Within PET-OMAD-S+D3(BJ) (machine-learned potential), a sheet of ZnSnBr6 in R3 (3 layers) is found to have a cleavage energy of 0.32 J/m².
The (100) surface of HfTiO4 in P21 (9.7 Å film) was studied in DFT-PBEsol, where its electron affinity equals 4.94 eV.
The (010) surface of Na2CoGaO4 in C2/m (7.3 Å film) was studied in r2SCAN+rVV10, where its electron affinity equals 3.19 eV.
Within MACE-MPA-0 (machine-learned potential), ordered SrTe₀.₇₅S₀.₂₅ in Pm-3m is found to have a bulk modulus of 37 GPa.
Within MS2, t-zirconia (remark: doubtful: it includes the strain energy of another functional's geometry) is found to have a formation energy of -3.64 eV per atom. As measured, ZrO2 (phase not stated) has a formation enthalpy of -1090 kJ/mol (298 K).
thorium disilicide (ThSi₂) in I4₁/amd was studied in MACE-MPA-0 (machine-learned potential), where its volume equals 20.3 Å³ per atom. Measurements on it find a volume of 20.35 Å³/atom (diffraction).
The (100) surface of MgZnTe2 in Pmn21 (4.5 Å film) was studied in PW91, where its ionization energy equals 5.80 eV.
Within HSE06+D3(BJ), the Cd₂HgS₂Se(11-20) surface in P3m1 (6.3 Å thick film) is found to have a calculated smallest direct gap of 2.271 eV.
Mo₂O₁₂TeW in P4 was studied in DFT-PBEsol, where its highest zone-centre vibration of the computed cell equals 1040 cm⁻¹.
the NiPtV(110) surface in Imm2 (4.3 Å thick film) was studied in PET-OMat-S (machine-learned potential), where its surface energy equals 1.96 J/m².
InAl5N6 in R3 was studied in DFT-PBEsol, where its density equals 4.125 g/cm³, its mean distance to the nearest neighbour equals 1.912 Å, its lattice constant a equals 5.510 Å, its lattice constant c equals 15.33 Å and its mean distance from Al to its 4 nearest neighbours equals 1.907 Å.
Within PET-OMat-S (machine-learned potential), a (001)-oriented surface of germanium (Ge) in P4₃2₁2 (film thickness: 9.0 Å, termination: H) is found to have a surface energy relative to the bulk and H2 molecules of 0.368 J/m².
Within DFT-PBE, ZrTiS4 in P21212 is found to have a bulk modulus of 54 GPa.
A sheet of Mo2SeS3 in Cm (2 layers) was studied in PBE+D3(BJ) (remark: doubtful), where its ionization energy equals 5.30 eV.
InGa2AlP4 in C2 was studied in DFT-PBE, where its energy of mixing from In3AlP4 and Ga3AlP4 in the I-42m structure equals 11.40 meV/atom.
The (11-20) surface of Ba2N in R-3m (5.9 Å film) was studied in DFT-PBEsol, where its surface energy equals 0.40 J/m².
ReSTe in F-43m was studied in PET-OMAD-S (machine-learned potential), where its formation energy equals -0.41 eV per atom.
Within HSE06@PBE, a free-standing 2D crystal of ordered As₂S₁.₅Se₁.₅ in Cm (2-layer stack) (remark: doubtful) is found to have an ionization energy of 5.59 eV.
Within DFT (LDA), the FeNi₂Pt(110) surface in Pmmm (4.2 Å thick film) is found to have a magnetic moment of 1.14 μB per atom.
A free-standing 2D crystal of Cu₂S₂Se₂Te in Fmm2 (2-layer stack) was studied in DFT (LDA) (remark: doubtful), where its work function equals 5.55 eV.
Within DFT-PBEsol, AlScGaN3 in I4mm is found to have a volume of 9.7 Å³ per atom.
Within DFT-PBEsol, a substitutional arsenic impurity at the carbon site (As_C) (next to 3 Si and 1 Ta) in C₂SiTa in R3m (substituted fraction x = 1/14) is found to have a substitution energy of 0.31 eV.
As substituting for Te (site 3 of 3) in a sheet of Al2TeSe (16.7% As) was studied in PBE+D3(BJ), where its net spin moment of the cell equals 1 μB and its largest spin moment on one atom equals 0.406 μB.
the CuW(110) surface in P4/mmm (11.2 Å thick film) was studied in DFT-PBEsol, where its density of states within about 0.2 eV of the Fermi level equals 0.831 states/eV per atom.